HSE06 hybrid DFT predicts that a Nb-on-Ca substitution in cubic antiperovskite Ca3GeO (1 out of 21) has a calculated width of the largest electronic gap close to EF of 0.421 eV, a calculated ε(lowest unoccupied) − ε(highest occupied) of 0.421 eV, a net spin magnetisation per cell of 3 Bohr magnetons and a max. atomic spin moment ms of 1.698 Bohr magnetons. Experiment gives undoped Ca3GeO (Imma) a band gap of 0.8 eV (powder, diffuse reflectance).

HLE17 gives a Lu-on-Pb substitution in rock salt lead(II) selenide in Fm-3m (doped with 6.25% lutetium) a calculated width of the largest electronic gap close to EF of 1.270 eV and a calculated ε(lowest unoccupied) − ε(highest occupied) of 0.000 eV. Experimentally, undoped PbSe (Fm-3m) has a band gap of 0.27 eV (approximate).

GGA-PBEsol gives the neutral O vacancy (site 1 of 6) in CuMg2TeO6 in P1 (30-atom supercell, referenced to the pure elements) a defect formation energy of 2.58 eV.

SG4 predicts that Si substituting for Al (site 2 of 4) in Mo3Al8 in C2/m (1 in 24) has a N(E) within ~0.4 eV of EF of 0.225 states/eV per atom.

HSE06 hybrid DFT gives a Eu-on-Sr substitution in CaSrN4 in C2 (1 out of 4) a net spin magnetisation per cell of 7 Bohr magnetons and a max. atomic spin moment ms of 6.758 Bohr magnetons.

GGA-PBEsol predicts that neutral interstitial Cu in MoSi2C3 in P6_3mc (48-atom supercell, referenced to the pure elements) has a defect formation energy of 3.08 eV.

HSEsol gives a film, in (110) orientation, of BiIrTh (≈7 Å thick, Th → La substitution at the outermost Th sites) (remark: doubtful: this k-mesh is coarse for a metal) a workfunction of 3.38 eV.

HSE06+D3(BJ) predicts that the neutral Te self-interstitial in Hf5Se7Te3 in Cm (30 atoms/cell) has a calculated width of the largest electronic gap close to EF of 0.458 eV and a calculated ε(lowest unoccupied) − ε(highest occupied) of 0.458 eV.

r2SCAN-L predicts that a neutral Sc vacancy (site 2 of 3) in Sc5AuAl4 in P4/mmm (40-atom cell, from the pure elements) (remark: doubtful: it includes the strain energy of another functional's geometry) has a defect formation energy of 1.20 eV.

HSE06 hybrid DFT predicts that a neutral Sc vacancy in YSc2Al3N6 in P-3m1 (48-atom cell) (remark: doubtful: the moment doesn't fit the electron count, so bands are partly filled on this k-mesh) has a calculated width of the largest electronic gap close to EF of 0.527 eV, a calculated ε(lowest unoccupied) − ε(highest occupied) of 0.000 eV, a net spin magnetisation per cell of 2.5 Bohr magnetons and a max. atomic spin moment ms of 0.393 Bohr magnetons.

optB88-vdW gives CaLa3Pt2 in Pmc21 a N(E) within ~0.4 eV of EF of 1.009 states/eV per atom.

GGA-PBEsol predicts that the TiZrSi(001) surface in I4/mmm (7.3 Å slab) has a N(E) within ~0.2 eV of EF of 1.200 states/eV per atom.

r2SCAN meta-GGA predicts that the (100) surface of LiO3 in Imm2 (5.4 Å film) has a surface formation energy of 0.25 J/m^2.

r2SCAN+SOC gives Si substituting for Al in PtZn2Al in P63/mmc (1 in 8) a substitutional energy of 0.54 eV.

GGA-PBEsol predicts that CdSe (cadmium selenide) in P4_2/mnm has a calculated electronic band gap of 0.65 eV. Experimentally, CdSe (phase not stated) has a band gap of 1.74 eV (bulk material).

MACE-MPA-0 (machine-learned potential) predicts that a Si-on-Ga substitution in GaRu4Zr3 in R-3m (1 out of 4) has a substitutional energy of -0.19 eV.